| Crystal | Symmetry | System | Method | Remark | Result | measured |
|---|---|---|---|---|---|---|
| BaSF | C2/m, #12 | Cs-for-Ba substitution, 1-in-8 replacement | r²SCAN | - | lattice constant a 6.211 Å; unit-cell parameter b 6.341 Å; cell length c 7.394 Å; average of the 4 shortest interatomic distances from the doping site 2.974 Å; relative variation of the volume per atom 3.319 % | - |
| V4Au2CN | P-3m1 | - | r²SCAN | - | lattice constant a 2.933 Å; cell length c 13.18 Å; ρ 10.55 g cm⁻³; ⟨d_NN⟩ 2.196 Å; minimum interatomic distance 1.979 Å | - |
| Hg2Cd3STe4 | P1, #1 | Al-for-Cd substitution (next to 4 Te), 1-in-9 replacement | r²SCAN | - | lattice constant a 4.523 Å; unit-cell parameter b 6.416 Å; cell length c 12.07 Å; average of the 4 shortest interatomic distances from the doping site 2.651 Å; relative variation of the volume per atom -0.039 % | - |
| Fe3PuB2 | P6/mmm, #191 | La-for-Pu substitution, 25% La doping | GGA-PBEsol | doubtful | lattice constant a 5.116 Å; cell length c 2.816 Å; average of the 20 shortest interatomic distances from the doping site 2.941 Å; relative variation of the volume per atom 1.834 % | - |
| NiTiSb | F-43m, #216 | - | r²SCAN | - | lattice constant a 5.910 Å; ρ 7.345 g cm⁻³; ⟨d_NN⟩ 2.559 Å; minimum interatomic distance 2.559 Å | a = 5.878 Å (diffraction) |
| Co4CaP2 | P4_2/mnm, #136 | - | r²SCAN | - | lattice constant a 7.031 Å; cell length c 3.471 Å | - |
| Ni4Ti3 | R-3, #148 | - | r²SCAN | - | lattice constant a 11.15 Å; cell length c 5.008 Å | a = 11.24, c = 5.077 Å (diffraction) |
| Sn3GeSi10 | Cm | Ga substituting for Si (site 9 of 10), 1 in 50 | r²SCAN | - | lattice constant a 13.38 Å; unit-cell parameter b 3.977 Å; cell length c 12.18 Å; average of the 4 shortest interatomic distances from the doping site 2.417 Å; relative variation of the volume per atom 0.158 % | - |
| Al3Ir | P6_3/mmc, #194 | Pd-for-Ir substitution, 5.56% Pd doping | r²SCAN | - | lattice constant a 4.273 Å; cell length c 7.745 Å; average of the 11 shortest interatomic distances from the doping site 2.685 Å; relative variation of the volume per atom 0.127 % | - |
| Ru2HfSi2 | I4/mmm, #139 | Ga-for-Si substitution, 1-in-10 replacement | r²SCAN | - | lattice constant a 4.080 Å; cell length c 9.277 Å; average of the 5 shortest interatomic distances from the doping site 2.418 Å; relative variation of the volume per atom 0.738 % | - |
| anticotunnite lithium oxide | - | Pd-for-Li substitution (3-fold site), 6.25% Pd doping | GGA-PBEsol | - | lattice constant a 5.195 Å; unit-cell parameter b 3.093 Å; cell length c 6.096 Å; average of the 3 shortest interatomic distances from the doping site 2.238 Å; relative variation of the volume per atom 6.973 % | - |
| SbS2 | - | Te-for-S substitution (next to 1 Sb) in a sheet, 1-in-20 replacement | HSE | doubtful: the cells may differ in a second way, such as a distortion that only some of them made, so their differences needn't come from the stated change | lattice constant a 4.014 Å; unit-cell parameter b 14.11 Å; per-atom area change ΔA/A_0 4.738 % | - |
| chalcopyrite silver gallium sulfide | I-42d, #122 | Lu-for-Ag substitution, 1-in-10 replacement | r²SCAN | - | lattice constant a 5.763 Å; cell length c 10.66 Å; average of the 4 shortest interatomic distances from the doping site 2.574 Å; relative variation of the volume per atom 2.856 % | - |
| Al2PtRu | P4/mmm, #123 | - | r²SCAN | - | lattice constant a 4.181 Å; cell length c 3.112 Å; ρ 10.69 g cm⁻³; ⟨d_NN⟩ 2.606 Å; average distance between Pt and its 8 nearest neighbours 2.606 Å | - |
| Rh2CuO4 | I4_1/amd, #141 | Cl-for-O substitution, 1-in-16 replacement | r²SCAN | - | lattice constant a 6.165 Å; cell length c 8.325 Å; average of the 4 shortest interatomic distances from the doping site 2.352 Å; relative variation of the volume per atom 2.793 % | - |
| ScGe2TaO8 | I-4 | - | HSE | - | lattice constant a 4.789 Å; cell length c 10.40 Å | - |